Simulation summary

According to r²SCAN+rVV10, CsCaThCl7 [#63] has a calculated density of 3.72 g cm⁻³, an energy relative to competing phases of 45 meV/atom and a cohesive energy (E_coh) of 4.45 eV atom⁻¹. According to r2SCAN meta-GGA, Lu2CuPS2 [#160] has a shear modulus of 47 GPa and an elastic modulus of 119 GPa. According to r2SCAN meta-GGA, Li5CuO4 [#12] has a theoretical energy gap of 0.5 eV. At the HSE06 hybrid DFT level, Pb2MnO4 [#42] shows a lowering of the HSE06 energy gap when all spins are set parallel of 1.08 eV and a HSE06 band gap E_g for ferromagnetic ordering of 0.00 eV. According to G0W0 from r²SCAN (with r²SCAN's spin-orbit coupling added), RbSrCl3 [#63] has a theoretical G0W0+SOC direct band gap of 8.52 eV and a theoretical ΔE_g (direct minus fundamental, SOC-corrected G0W0) of 0.00 eV. At the r2SCAN meta-GGA level, NaZnScF6 [#146] shows a calculated density of 3.39 g cm⁻³ and a cohesive energy (E_coh) of 4.72 eV atom⁻¹. At the r²SCANh level, Li2HgGeO4 [#121] shows a theoretical lowest direct bandgap of 2.85 eV, a calculated density of 6.26 g cm⁻³ and an energy relative to competing phases of 20 meV/atom. At the HSE06 hybrid DFT level, TiBAsO6 [#46] shows a magnetic moment of 0.0 μB/atom. At the r²SCAN+rVV10 level, CsAgF2 [P4/nmm] shows a mean atomic volume of 21 Å³/atom. At the r2SCAN meta-GGA level, Al2Ti2O7 [C2/m] shows a magnetic moment of 0.0 μB/atom. At the DFT (PBE) level, HoAu2 [I4/mmm] shows a shear modulus of 39.3 GPa and an elastic modulus of 104 GPa. At the r2SCAN meta-GGA level, KCo4Be2As2 [#123] shows a mean atomic volume of 15 Å³/atom. According to r2SCAN meta-GGA, MnCuGe [#156] has a bulk elastic modulus of 96 GPa. According to r2SCAN meta-GGA, NaAuSc2O4 [P-3m1] has a calculated density of 6.12 g cm⁻³, an energy relative to competing phases of 27 meV/atom and a cohesive energy (E_coh) of 5.76 eV atom⁻¹. At the r²SCAN+rVV10 level, SbTeBr [#62] shows a magnetic moment of 0.0 μB/atom. At the HSE06 hybrid DFT level, La3CI6 [#2] shows a theoretical lowest direct bandgap of 1.08 eV and a theoretical energy gap including spin-orbit interaction of 1.07 eV. At the r2SCAN meta-GGA level, Cu3O4 [Fm-3m] shows a maximum atomic magnetic moment μ_max of 0.20 μ_B, a saturation magnetisation μ_0M_s of 0.13 T, a spin polarization ratio at the Fermi energy (absolute value) of 65 % and a ferromagnetic stabilization energy relative to the lowest competing magnetic order of 5 meV per magnetic atom. At the r2SCAN meta-GGA level, A15 Nb3Ir shows a bulk elastic modulus of 234 GPa. According to HSE06 hybrid DFT, Ba2NbSbO6 [#146] has a theoretical energy gap of 3.3 eV. According to LAK, Sr2MgP2 [#36] has a magnetic moment of 0.0 μB/atom. At the r2SCAN meta-GGA level, KB2PO6 [#9] shows a calculated density of 2.77 g cm⁻³ and a cohesive energy (E_coh) of 5.83 eV atom⁻¹. In experiments on LaCoGe3 (I4mm), the volume is 18.67 Å³/atom (diffraction). At the r2SCAN meta-GGA level, LaCoGe3 [#107] shows a mean atomic volume of 19 Å³/atom. At the r2SCAN meta-GGA level, BiAsO3 [#2] shows a magnetic moment of 0.0 μB/atom. According to DFT (PBE), LiAl2B2 [#166] has a calculated density of 2.25 g cm⁻³, an energy relative to competing phases of 69 meV/atom, a cohesive energy (E_coh) of 4.28 eV atom⁻¹ and a density of states at the Fermi energy of 0.25 per eV per atom.